DFT results

sodium bismuth sulfide (NaBiS2) (space group R-3m), spin polarization neglected by DFT-PBE -> formation enthalpy -0.76 eV per atom
Sr2MgO2Br2 (space group I4/mmm) by hybrid DFT (HSE06) -> calculated smallest direct band-gap energy Eg,dir 5.64 eV
CsLuOF2 (space group P4/mmm) by r2SCAN+rVV10 -> volume 17.1 Å³/atom
LaPdSb (space group F-43m) by r2SCAN+rVV10 -> volume 26.2 Å³/atom
LuHfTaO6 (space group C2/c) by the Bethe-Salpeter equation (on r2SCAN's bands) -> S1 exciton binding energy (BSE) 0.777 eV, energy of the first bright exciton relative to the lowest singlet exciton 418 meV, offset above S1 of the lowest singlet exciton that is not optically dark 55 meV, total oscillator strength density of the lowest-lying bright exciton 0.21 per nm³, f_osc (first bright exciton, optimal polarization) 0.6 per nm³, singlet–triplet exchange splitting of the lowest exciton 69.5 meV
Re2TcNi2 (space group Cmcm) by r2SCAN+rVV10 (remark: the magnetic order is undecided) -> net magnetization 0.11 μ_B/atom
Hf3RhIr2Bi3 (space group P3m1) by r2SCAN+rVV10 -> formation enthalpy -0.71 eV per atom
cobalt diphosphide (CoP2) (space group P21/c) by hybrid DFT (HSE06) -> calculated bandgap 0.77 eV; vs expt.: band gap 0.34 eV (powder, temperature dependence of resistivity)
La2MgAg (space group Fm-3m) by DFT (r2SCAN) -> G 13 GPa, Young's modulus 36 GPa
P2NHF4 (space group C2/c) by r2SCAN+D4 -> formation enthalpy -1.75 eV per atom
K2NaGaH6 (space group Fm-3m) by DFT (r2SCAN) -> density 2.24 g/cm^3, signed distance to the hull of all other phases (positive above) 50 meV per atom, atomization energy per atom 2.18 eV per atom
RbEuHf2O6 (space group P-31m), U: 5, valence: 3 by r2SCAN+U, with Eu³⁺ and U = 5 eV -> position of the highest occupied 4f level (r2SCAN+U) -2.7 eV, r2SCAN+U energy of the lowest unoccupied 4f state 2.9 eV
BaSrF4 (space group P-6) by DFT (r2SCAN) -> density 5.20 g/cm^3, signed distance to the hull of all other phases (positive above) 33 meV per atom, atomization energy per atom 5.40 eV per atom
Fr2GeH6 (space group Fm-3m) by G₀W₀@r2SCAN -> calculated minimum direct gap minus fundamental gap from G0W0, excluding exciton binding 0.34 eV
CuFeF5 (space group P-1) by r2SCAN+U -> volume 12.9 Å³/atom
CaGeSiO5 (space group C2/c) by hybrid DFT (HSE06) -> calculated smallest direct band-gap energy Eg,dir 5.86 eV
KCr2F6 (space group Cm) by r2SCAN+U -> density 3.36 g/cm^3, signed distance to the hull of all other phases (positive above) 16 meV per atom
strontium tellurite (SrTeO3) (space group R3c) by hybrid DFT (HSE06) -> calculated smallest direct band-gap energy Eg,dir 4.98 eV
LiNi2FeO4 (space group I-4m2) by r2SCAN+U -> density 5.69 g/cm^3, signed distance to the hull of all other phases (positive above) 29 meV per atom
copper silver selenide (AgCuSe) (space group C2/m) by r2SCAN+rVV10 -> formation enthalpy -0.07 eV per atom
brownmillerite-type Ca2MnFeO5, transition: Néel by r2SCAN+U fit to orders, Monte Carlo -> T_N (fit to magnetic configurations) 306 K; vs expt.: Néel temperature 407 K (brownmillerite)
La2O2NF (space group P-1) by DFT (r2SCAN) -> calculated smallest direct band-gap energy Eg,dir 0.46 eV
Hf3CoRh2As3 (space group P3m1) by DFT (r2SCAN) -> net magnetization 0.00 μ_B/atom
Li7Cd4Al2P7 (space group P1) by DFT (r2SCAN) -> B0 60 GPa
Zn3In2S6 (space group P3m1) by DFT (r2SCAN) -> electronic part of the relative permittivity at the r²SCAN level 7.30
CdSbS2Cl (space group Pnma) by r2SCAN+rVV10 -> formation enthalpy -0.77 eV per atom
HfTiSe6 (space group Pm) by r2SCAN+rVV10 -> net magnetization 0.00 μ_B/atom
Co2Mn3O8 (space group R-3m) by DFT (r2SCAN) -> volume 10.2 Å³/atom; vs expt.: Co2Mn3O8 (Pmn21): volume 10.16 Å³/atom (diffraction)
potassium pyrosulfate (K2S2O7) (space group C2) by DFT-PBE -> volume 19.5 Å³/atom; vs expt.: K2S2O7 (C2/c): volume 14.95 Å³/atom (diffraction)
L12 TiCo3 (space group Pm-3m) by DFT (r2SCAN) -> volume 11.5 Å³/atom; vs expt.: volume 11.38 Å³/atom (diffraction)
PbAu2S2 (space group C2/c) by r2SCAN+rVV10 -> formation enthalpy -0.29 eV per atom
Tl3OI (space group P63/mmc) by PBEsol's harmonic phonons -> zero-point correction to Eg excluding lattice expansion -65 meV, electron–phonon renormalisation of the band gap at room temperature without thermal expansion -106 meV